DFT results

Formula & Symmetry & lab value & Method & Remark & Result \\
\hline
antifluorite dilithium sulfide & - & - & B3LYP & - & calculated least direct gap 5.82 eV \\
W$_{5}$B$_{21}$ & P6$_{3}$/m, No. 176 & - & revPBE+D3 & - & formation energy -0.3 eV per atom \\
B2 TmZn & - & shear modulus 38.1 GPa (single crystal, 300 K, Hill average of measured single-crystal elastic constants), Young's modulus 97 GPa (single crystal, 300 K, Hill average of measured single-crystal elastic constants), Poisson's ratio 0.27 (single crystal, 300 K, Hill average of measured single-crystal elastic constants), C11 103 GPa (300 K), C12 55.2 GPa (at 300 K) & revPBE & - & isotropic shear modulus 34.8 GPa; isotropic Young's modulus 87.8 GPa; isotropic Poisson's ratio 0.262; elastic constant C11 91.7 GPa; elastic constant C12 46.3 GPa; elastic constant C13 46.3 GPa \\
UAs2 & P4/nmm & - & revPBE+D3 & in its own antiferromagnetic order & net magnetic moment 0.0 μB per atom \\
cubanite (CuFe$_{2}$S$_{3}$) & Pnma, No. 62 & volume 18.68 Å³/atom (diffraction) & OFR2 & - & volume 18 Å³ per atom \\
Na2Ti2As2O & I4/mmm & - & PBE+D3 & in its own antiferromagnetic order & net magnetic moment 0.0 μB per atom \\
CsSbS$_{2}$ & P2$_{1}$/c, No. 14 & - & r2SCAN meta-GGA & - & cohesive energy 3.15 eV per atom \\
spinel CdCr2S4 & Fd-3m & refractive index 2.84 (polycrystal, at 10000 nm, hot-pressed) & revPBE+D3 & D3 may have made this false; of the electrons alone, at long wavelengths & refractive index 3.17; birefringence 0.000 \\
Ba2SmInSe5 & Cmc21 & - & vdW-DF2 & - & formation energy -1.7 eV per atom \\
alpha-strontium metatantalate & - & band gap 4.4 eV (orthorhombic) & AM05 & - & calculated band gap 3.3 eV \\
β-PbO2 & P42/mnm & formation enthalpy -277.4 kJ/mol (plattnerite, 298.15 K) & PBE0 & - & formation energy -0.8 eV per atom \\
Hg$_{3}$AsS$_{4}$Cl & P6$_{3}$mc, No. 186 & - & r2SCAN, corrected for spin-orbit coupling & - & formation energy -0.3 eV per atom \\
cubic perovskite KMnF3 & Pm-3m & shear modulus 30.96 GPa (perovskite, single crystal, 298 K, Hill average of single-crystal constants, ultrasonic pulse), Poisson's ratio 0.294 (perovskite, single crystal, 298 K, Hill average of single-crystal constants, ultrasonic pulse), C11 114.6 GPa (perovskite, single crystal, 298 K, Brillouin light scattering), C12 40.5 GPa (cubic, single crystal, Brillouin scattering) & DFT (PBEsol) & - & isotropic shear modulus 28.3 GPa; isotropic Young's modulus 74.7 GPa; isotropic Poisson's ratio 0.321; elastic constant C11 120 GPa; elastic constant C12 44.1 GPa; elastic constant C13 44.1 GPa \\
ScOs2 & P63/mmc & - & BEEF-vdW & - & spin moment of Os 0.00 μB \\
Ba2YCu4O8 & Cmmm & volume 13.47 Å³/atom (diffraction) & LAK & - & volume 14 Å³ per atom \\
Pd$_{2}$ZrGa & Fm$\bar{3}$m, No. 225 & - & vdW-DF-cx & - & formation energy -0.7 eV per atom \\
YAG (yttrium aluminium garnet) & Ia$\bar{3}$d, No. 230 & formation enthalpy -7177 kJ/mol, or -3.719 eV/atom (298 K, calorimetry) & HSEsol & - & formation energy -3.5 eV per atom \\
Na2MnGe2Se6 & I4/mcm & optical gap 1.93 eV (an indirect gap, at an unstated temperature, by UV-vis-NIR spectroscopy) & HSE06 hybrid DFT & - & calculated band gap 2.6 eV \\
perovskite potassium trifluorocuprate(II) & I4/mcm, No. 140 & - & r2SCAN-L & - & calculated band gap 0.8 eV \\
La$_{3}$Ni & Pnma, No. 62 & - & revPBE+D3 & - & net magnetic moment 0.0 μB per atom \\
CoSb2O6 & P42/mnm & optical gap 1.82 eV (powder, UV-visible spectroscopy) & r2SCANh & - & calculated least direct gap 1.42 eV \\
dibismuth trimolybdenum dodecaoxide (Bi$_{2}$Mo$_{3}$O$_{12}$) & P2$_{1}$/c, No. 14 & - & vdW-DF3-opt2 & - & lattice constant a 7.726 Å; lattice constant b 11.416 Å; lattice constant c 11.878 Å; cell angle β 114.93 degrees \\
Sr$_{2}$Si$_{5}$N$_{8}$ & Pmn2$_{1}$, No. 31 & - & revPBE & - & lattice constant a 5.780 Å; lattice constant b 6.913 Å; lattice constant c 9.453 Å \\
matlockite-type BaClF & P4/nmm & volume 23.56 Å³/atom (diffraction) & DFT (PBEsol) & - & volume 23 Å³ per atom \\